| Formula | Symmetry | Theory | Result | lab value |
|---|---|---|---|---|
| BaCu2As4 | I4/mmm | DFT-r2SCAN | net magnetic moment μ 0.00 Bohr magnetons per atom | - |
| VMnOs2 | Fm-3m | DFT-r2SCAN | average volume per atom 13.6 Å³/atom | - |
| K3Sc(BO3)2 | #164 | DFT-r2SCAN | ΔEf -2.67 eV per atom | - |
| TlAgI2 | #140 | r²SCAN+rVV10 | average volume per atom 33.1 Å³/atom | volume 33.30 Å³/atom (diffraction) |
| Co3RhN | #221 | r²SCAN, from the Fermi surface | average plasma frequency 4.25 eV | - |
| Ca2ScP2F | #164 | DFT-r2SCAN | average volume per atom 20.0 Å³/atom | - |
| Sr2Ir5B4 | Fmmm | anisotropic Eliashberg theory in r²SCAN | Tc (anisotropic Eliashberg, r2SCAN) 8.2 K | - |
| Na2PtH6 | #225 | r²SCAN+rVV10 | bulk modulus K 28 GPa | - |
| thallium monoselenide (TlSe) | #166 | r²SCAN+rVV10 | ΔEf -0.23 eV per atom | TlSe (I4/mcm): formation enthalpy -61.3 kJ/mol (298 K) |
| YSbTe | #129 | DFT (LDA) | average volume per atom 26.4 Å³/atom | - |
| NiRhBe2 | #225 | DFT-r2SCAN | average volume per atom 9.6 Å³/atom | - |
| CsTeO3 | #225 | DFT-r2SCAN | calculated VBM–CBM gap 0.09 eV | - |
| TlZnMoO4(OH) | Pnma | DD-r²SCANH with spin-orbit coupling | calculated VBM–CBM gap 4.76 eV | - |
| octalithium silicate (Li8SiO6) | #8 | DFT-HSE06 | average volume per atom 9.1 Å³/atom | Li8SiO6 (P63cm): volume 9.03 Å³/atom (diffraction) |
| HfGeAs | P4/nmm | DFT-r2SCAN | r2SCAN electron-phonon resistivity at room temperature in the lowest-resistivity direction 14.47 μΩ-cm; r2SCAN electrical resistivity anisotropy ratio (max/min) 5.7; phonon-limited resistivity at 77 K from the Ziman formula (r2SCAN) 3.05 μΩ-cm; r2SCAN phonon-limited TCR at room temperature 0.362 % per K; r2SCAN Drude scattering time τ at room temperature 8.8 fs; Drude plasma frequency calculated with r2SCAN 5.29 eV | - |
| AgBi(CO3)2 | #148 | DFT-r2SCAN | theoretical density 5.54 g/cc; formation energy with respect to competing phases 28 meV per atom; cohesion energy 4.97 eV per atom | - |